DFT results

| Crystal | Symmetry | System | Functional | Remark | Result | measured |
|---|---|---|---|---|---|---|
| antiperovskite tetracobalt nitride | - | magnetic moments reversed on every other (111) plane | vdW-DF-cx | - | electronic DOS in a window of about ±0.4 eV centered on the Fermi energy 1.787 states/eV per atom; maximum spin magnetic moment on a single atom 1.852 Bohr magnetons; energy relative to the ferromagnetically initialized state 112.4 meV per Co atom | Co4N (Pm-3m): ordered moment = 1.43 μB (film, for Co, 300 K, XMCD) |
| HfSi4C5 | R3m | - | PET-OMat-S (machine-learned potential) | without LO-TO splitting | ω_max(Γ) 885 cm⁻¹ | - |
| Ni6GeSi2 | P-62m, #189 | - | LAK | doubtful: it includes the strain energy of another functional's geometry | E_form -0.3 eV per atom | - |
| 2H-SnS2 | P-3m1 | -0.8% biaxial strain in the (0001) plane | PBE+D3(BJ) | - | CBM effective mass 0.39 m₀ | - |
| AgHgPS3 | Cc, #9 | - | PBEsol | - | theoretical VBM–CBM gap 1.1 eV | - |
| SnGeTi2O8 | Pmmm, #47 | uniaxial strain ε = +0.8% along [001] | PBE | doubtful: it includes the strain energy of another functional's geometry | strain energy Es -2.343 meV per atom | - |
| AuSn | R-3m, #166 | - | PBE | - | E_form -0.1 eV per atom | AuSn (hexagonal, P63/mmc): formation enthalpy = -30.5 kJ/mol (298 K) |
| tungsten sulfide selenide | P-6m2, #187 | -1.2% equibiaxial strain in (0001) | PBE+D3(BJ) | - | harmonic mean of the directional hole effective masses 0.901 m₀; strain energy Es 4.584 meV per atom; mean in-plane stress σ∥ (positive = tensile) -3.301 GPa | - |
| BaCaTi2O6 | P4/mmm | - | r²SCAN | - | a-axis lattice constant 3.931 angstrom; c-axis lattice parameter 7.848 angstrom; calculated density 5.055 g/cc; average nearest-neighbor distance ⟨dNN⟩ 2.107 angstrom; minimum distance from Ca to its nearest neighbors 2.702 angstrom; longest Ca–X distance (X = first-shell neighbor) 2.779 angstrom | - |
| NaGa4 | I4/mmm | -1.2% biaxial strain in the (001) plane | PBE | - | V/N 21 Å³/atom | unstrained NaGa4 (I4/mmm): volume = 19.96 Å³/atom (diffraction) |
| Co3PtNi3 | R3m, #160 | - | PET-OMat-S (machine-learned potential) | - | E_form 0.0 eV per atom | - |
| W2MoO9 | Cmmm | at 5 GPa | RPBE | - | V/N 15 Å³/atom | - |
| KLaHfTiO6 | F-43m, #216 | - | HSEsol | - | theoretical VBM–CBM gap 3.8 eV | - |
| SrSc2TiO6 | Pmc21, #26 | - | r²SCAN | doubtful: it includes the strain energy of another functional's geometry | E_form -3.4 eV per atom | - |
| MoWS2Te2 | P-6m2, #187 | +1.5% equibiaxial strain in (0001) | optB88-vdW | - | V/N 23 Å³/atom | - |
| RbSn2AsBr2 | P-6m2 | on the lattice of RbPb2AsBr2 | PBEsol | - | elastic stiffness coefficient c44 15.81 GPa; polycrystalline Poisson's ratio ν (Hill average) 0.300; polycrystalline P-wave velocity 2.966 km s⁻¹; polycrystalline transverse sound velocity 1.585 km s⁻¹; θD^el 165.3 K | - |
| PbGe7 | P3m1, #156 | - | PET-OMAD-S (machine-learned potential) | without LO-TO splitting | ω_max(Γ) 266 cm⁻¹ | - |
| β-Si3N4 | P63/m | -0.75% biaxial strain in the (0001) plane | PBE | - | V/N 10 Å³/atom | unstrained Si3N4 (P63/m): volume = 10.39 Å³/atom (200 K, diffraction) |
| AgAl | P4/mmm | on the lattice of AgIn | PBEsol | - | electronic DOS in a window of about ±0.2 eV centered on the Fermi energy 0.397 states/eV per atom; mean Fermi velocity ⟨vF⟩ 10.29 10⁵ m/s | - |
| Co2V4Si5 | Ibam | - | PBE | - | theoretical gap between occupied and unoccupied bands at the sampled k-points (may overestimate the band gap, reported as 0 below 0.1 eV) 0.00 eV | - |
| GeBiInTe4 | I-4m2, #119 | - | PET-OMAD-S (machine-learned potential) | - | minimum optical phonon frequency ω_min at the Γ point (imaginary modes negative) -84.57 cm⁻¹ | - |
| carbon | Fmmm, #69 | uniaxial strain ε = +2% along [100] | rev-vdW-DF2 | - | V/N 9 Å³/atom | unstrained C (Fmmm): volume = 8.74 Å³/atom (diffraction) |
| SnSi3C4 | Amm2 | +1.6% uniaxial strain along [100] | GFN1-xTB (tight binding) | - | minimum optical phonon frequency ω_min at the Γ point (imaginary modes negative) 138.9 cm⁻¹ | - |
| Cd2SSe | P3m1, #156 | +2.25% equibiaxial strain in (0001) | PBE+D3(BJ) | - | V/N 27 Å³/atom | - |
| Co8GeSi7 | Cm, #8 | - | PBEsol | - | theoretical VBM–CBM gap 0.0 eV | - |
| ZrTiNi2 | Pm | - | LDA | doubtful: it includes the strain energy of another functional's geometry | E_form -0.4 eV per atom | - |
| Sn4S5Se3 | - | ultrathin sheet, strained +2.4% along both in-plane axes | PBEsol+D3 | - | theoretical direct band gap 1.137 eV | - |
| YInN2 | P4/mmm, #123 | uniaxial strain ε = +1% along [110] | PBE | - | V/N 14 Å³/atom | - |
| MnCo2Ni | Pmma, #51 | uniaxial strain ε = +2% along [010] | MEAM (force field) | - | strain energy Es 2.190 meV per atom; σ_uniaxial (tensile > 0) 3.175 GPa | - |
| Tl4AsF | R-3m, #166 | uniaxial strain ε = +3% along [11-20] | PBEsol | - | theoretical VBM–CBM gap 0.0 eV | - |
| scheelite-type sodium rhenate(VII) | - | under biaxial strain of +3.6% in the (001) plane, other dimensions fixed | PBEsol | doubtful | CBM effective mass 3.68 m₀ | - |
| Ga2AlAs2Sb | Imm2, #44 | uniaxial strain ε = -1.5% along [100] | mBJ | - | theoretical VBM–CBM gap 1.1 eV | - |